Computed values

- orthorhombic Cs2PdI2Br4 (space group Imm2, orthorhombic): r2SCAN+rVV10 mean atomic volume 35.3 Å³/atom; vs expt.: Cs2PdI2Br4 (I4/mmm): volume 36.38 Å³/atom (diffraction)
- tetragonal Zr4Ru3Os (space group I4/mmm, tetragonal): r2SCAN mean atomic volume 17.4 Å³/atom
- monoclinic Na2ZnSiS4 (space group Pc, monoclinic): PBEsol mean atomic volume 22.0 Å³/atom
- monoclinic LiTbW2O8 (space group C2, monoclinic): r2SCAN mean atomic volume 12.3 Å³/atom
- hexagonal NaPF6 (space group P6322, hexagonal): r2SCAN+rVV10 mean atomic volume 15.0 Å³/atom; vs expt.: NaPF6 (Fm-3m): volume 13.79 Å³/atom (diffraction)
- orthorhombic BaAuPbSn (space group Cmcm, orthorhombic): PBEsol mean atomic volume 29.6 Å³/atom
- ScBe (space group Pm-3m): r2SCAN mean atomic volume 16.0 Å³/atom
- tetragonal MgNH (space group P4/nmm, tetragonal): vdW-DF-cx mean atomic volume 10.8 Å³/atom; vs expt.: MgNH (P6/m): volume 11.87 Å³/atom (300 K, diffraction)
- rhombohedral AlCrO3 (space group R3c, rhombohedral): r2SCAN mean atomic volume 9.1 Å³/atom
- ScNbNi2P16 (space group P312): r2SCAN mean atomic volume 15.8 Å³/atom
- PbMo6S8 (space group R-3): r2SCAN mean atomic volume 19.2 Å³/atom; vs expt.: volume 18.63 Å³/atom (diffraction)
- hexagonal RbSrAu4 (space group P6/mmm, hexagonal): r2SCAN mean atomic volume 28.0 Å³/atom
- tetragonal NdRh3P (space group P4mm, tetragonal): r2SCAN mean atomic volume 17.0 Å³/atom
- Pt3C2O2 (space group P-31m): PBEsol mean atomic volume 16.2 Å³/atom
- orthorhombic Ca3AlSb3 (space group Pnma, orthorhombic): r2SCAN+rVV10 mean atomic volume 29.3 Å³/atom
- orthorhombic Cs2PbAs2 (space group Ibam, orthorhombic): r2SCAN+rVV10 mean atomic volume 40.8 Å³/atom
- tetragonal Rb2SnI2Br4 (space group I4/m, tetragonal): r2SCAN+rVV10 mean atomic volume 36.1 Å³/atom
- orthorhombic BiScS3 (space group Pnma, orthorhombic): r2SCAN mean atomic volume 22.5 Å³/atom
- brannerite-type CdV2O6: r2SCAN mean atomic volume 11.9 Å³/atom; vs expt.: volume 12.01 Å³/atom (diffraction)
- tetragonal Cu2AuTaSe4 (space group P-42m, tetragonal): r2SCAN mean atomic volume 24.4 Å³/atom
- tetragonal LuInAl2 (space group P4/mmm, tetragonal): r2SCAN mean atomic volume 19.8 Å³/atom
- CsTaMoO6 (space group Imma), no spin: r2SCAN mean atomic volume 15.6 Å³/atom
- orthorhombic In2Si3B2O10 (space group Fdd2, orthorhombic): r2SCAN mean atomic volume 13.9 Å³/atom
- NaPtZn (space group P4/nmm): r2SCAN mean atomic volume 19.6 Å³/atom